Simulation summary

[r²SCAN] beta-Li2TiO3 (C2/c): volume = 8.8 Å³/atom [observed: volume = 8.86 Å³/atom (diffraction)]
[r²SCAN] L21 CeAu2In: formation energy = -0.73 eV/atom
[r²SCAN] Ta2ZnGa5 (P-4m2), (112) surface: surface energy = 1.62 J/m2
[r²SCAN] Zr4N (Cmce), Mn in dilute solid solution: heat of solution of Mn = 0.91 eV, heat of solution of Mn at saturation = 1.16 eV, change of volume by one atom of Mn = -5.9 Å³
[LDA] As3Te4 (R-3m), (01-18) surface (remark: perhaps lowered by a distortion): surface energy = 0.38 J/m2
[HSE06] RbCu2VS4 (Ama2): theoretical band gap = 2.12 eV [observed: band gap = 1.45 eV (optical measurement)]
[r²SCAN] Mn4Cu2Ga2N (P4/mmm): elongation of the equilibrium shape = 1, flatness of the equilibrium shape = 1.141, share of the equilibrium shape on its main form of face = 32 %, mean surface energy of the equilibrium shape = 1.33 J/m², formation energy of a 5 nm particle = -0.131 eV per atom, sphericity of the equilibrium shape = 0.94
[r²SCAN] Pt2GaSi2 (P63/mmc), (0001) surface (remark: on (0001), S next to Si, H to Pt): energy of H2S's fragments side by side in r2SCAN = -0.89 eV
[r²SCAN+rVV10] Na2AgIn3 (Cm): volume = 25.2 Å³/atom
[r²SCAN] Zr2CN (R-3m), dilute Pb solute: heat of solution of Pb = 5.13 eV, heat of solution of Pb at saturation = 5.13 eV, change of volume by one atom of Pb = 8.9 Å³
[the study of adsorption in HSE06+D4 (starting from r²SCAN's structures)] Sr2TiPt7As3 (I-4m2), (001) surface: adsorption energy of CO by HSE06+D4 = -1.72 eV
[r²SCAN+U] CaWO4 (P2/c): formation energy = -2.79 eV/atom [observed: CaWO4 (I41/a): formation enthalpy = -1645 kJ/mol (298 K, Barin's thermochemical tables)]
[RPBE] TiNi2Cu (Pmmn) (remark: −0.04 eV on another face): adsorption energy of O less that of OH by RPBE = -0.39 eV
[r²SCAN+rVV10] ordered Mg0.4Cd0.6Se (I-4m2), Va(Cd)^× defect, Cd-rich: formation energy = 4.05 eV
[r²SCAN+rVV10] monoclinic FeAsO4 (P21/c): theoretical band gap = 2.18 eV
[r²SCAN] CaNb3O6 (Immm): shear modulus = 95 GPa, Young's modulus = 244 GPa
[r²SCAN] Pd2Sb3Se (P-3m1), (0001) surface: adsorption energy of H by r2SCAN = 0.33 eV, adsorption energy of O by r2SCAN = 1.10 eV, adsorption energy of H less that of O by r2SCAN = -0.77 eV
[r²SCAN] La3Ni4P4 (Immm), (017) surface, no spin: work function = 3.56 eV
[r²SCAN] BiInTe (P21/m): formation energy = -0.32 eV/atom
[r²SCAN+U+rVV10] Ti2SnO6 (P-31m): magnetic moment = 0.00 μB/atom
[r²SCAN] TlCaCl3 (Cmcm): volume = 28.4 Å³/atom
[r²SCAN, from the Fermi surface] Ni13Ga3Ge6 (P3121): mean plasma frequency = 2.07 eV
[a search for surface states (r²SCAN)] Sr4Ga6O13 (Iba2): theoretical reach of empty surface states into the gap = 0.00 eV, theoretical reach of filled surface states into the gap = 0.13 eV, theoretical part of the gap that surface states fill = 0.13 eV
[r²SCANh] Ba15SnTe8O40 (P1): theoretical band gap = 3.68 eV